Simulation summary

When S4SiSn (F-43m) is calculated with MACE-MPA-0 (machine-learned potential), the E_form is 0.00 eV per atom.

We ran HSE06 on AlLa2MnO6 (P4/mmm) (at 8 GPa) (remark: doubtful) and found that its net spin moment is 0.40 μ_B/atom.

When Ga3InN4 (P3m1) is calculated with r2SCAN+SOC, the volume is 12.4 Å^3/atom.

We ran r2SCAN+D3(BJ) on S6SnTaTi (P3m1) (+2% biaxial strain in the (0001) plane) and found that its density of states within about 0.2 eV of the Fermi energy is 0.322 states/eV per atom, its strain energy is 9.110 meV per atom and its half-trace of the in-plane stress tensor (compression negative) is 3.539 GPa.

When Ca3O4Zn (Imm2) is calculated with r2SCAN, the a-axis length is 3.837 Å, the lattice parameter b is 9.458 Å, the lattice parameter c is 6.713 Å, the crystal density is 3.403 g/cm^3 and the average nearest-neighbor distance is 2.169 Å.

We ran PET-MAD-S 1.6 (machine-learned potential) on CSnZr2 MAX phase (P63/mmc) (+1.6% uniaxial strain along [11-20], other dimensions held) and found that its strain energy is 2.918 meV per atom and its uniaxial stress σ (positive in tension) is 3.217 GPa.

When Cd3Ge2MgO6 (P4mm) is calculated with rVV10, the crystal density is 5.496 g/cm^3, the average nearest-neighbor distance is 2.188 Å, the a-axis length is 4.113 Å, the lattice parameter c is 10.77 Å and the avg. NN distance at the Ge site (4 neighbors) is 2.236 Å.

When a sheet of GaP is calculated with PBE, the electron affinity is 4.11 eV.

When As3Ga4P (Cm) (-2% biaxial strain in the (001) plane) is calculated with GFN1-xTB (tight binding), the volume is 23.0 Å^3/atom.

When CdMnSe2 (Cm) (-1.6% biaxial strain in the (010) plane) is calculated with PET-OMat-S (machine-learned potential), the volume is 27.4 Å^3/atom.

We ran PET-OMAD-S (machine-learned potential) on Ru2Rh (Cmcm) (-3% biaxial strain in the (100) plane) and found that its volume is 12.9 Å^3/atom.

We ran r2SCAN+D3(BJ) on Hf2Se4Te2Ti (P3m1) (+1.6% biaxial strain in the (0001) plane) (remark: doubtful) and found that its density of states within about 0.2 eV of the Fermi energy is 0.115 states/eV per atom.

We ran PBEsol on rhombohedral perovskite KNbO3 and found that its volume is 12.8 Å^3/atom. In the lab, KNbO3 (P4mm) shows a volume of 12.98 Å³/atom (diffraction).

When MoO4W (P-6m2) (-1% biaxial strain in the (0001) plane) is calculated with PBEsol, the hole eff. mass (directional harmonic avg.) is 0.495 m_e.

We ran PBE on a sheet of AsBiSe2Te (remark: doubtful) and found that its ionization potential (IP) is 5.86 eV.

We ran PBE+D3(BJ) on Ti3MoS7Se (P3m1) (+1.2% uniaxial strain along [11-20]) and found that its a-axis length is 3.275 Å, its lattice parameter c is 23.62 Å, its crystal density is 4.078 g/cm^3, its average nearest-neighbor distance is 2.424 Å, its minimum distance from S to its nearest neighbors is 2.385 Å and its distance from sulfur to the furthest atom in its first coordination sphere is 2.436 Å.

When Ga2InO6Sc (P-3m1) (+4.5% shear strain between [0001] and [1-100]) is calculated with LDA, the CBM effective mass is 0.28 m_e.

We ran r2SCAN+rVV10 on HfS5SeTi2 (P3m1) and found that its theoretical band-gap energy is 0.00 eV.

We ran LDA on BeN2Re (P63/mmc) (remark: doubtful: it includes the strain energy of another functional's geometry) and found that its E_form is -0.41 eV per atom.

We ran PBEsol on Sr2HfTiO6 (P4/mbm) and found that its E_form is -3.39 eV per atom.

When In3N5Y2 (Immm) is calculated with PET-MAD-S 1.6 (machine-learned potential) (remark: without LO-TO splitting), the highest phonon wavenumber at q = 0 (without LO–TO splitting) is 578 cm⁻¹.

When ZnSe (P63/mmc) is calculated with PBE+D3, the bulk modulus B_0 is 77 GPa. In experiments on ZnSe (F-43m), the bulk modulus is 64.57 GPa.

We ran r2SCAN+rVV10 on Au4In3Sn (Pmm2) (-3.6% uniaxial strain along [001]) (remark: doubtful) and found that its strain energy is 5.179 meV per atom.

When hexagonal close-packed Ni is calculated with PBEsol, the crystal density is 9.378 g/cm^3, the average nearest-neighbor distance is 2.443 Å, the a-axis length is 2.443 Å, the lattice parameter c is 4.020 Å and the min. NN distance for Ni is 2.443 Å. In experiments on it, a = 2.49 Å (α, hcp). In experiments on Ni (fcc, Fm-3m), the density is 8.9 g/cm³ (298 K).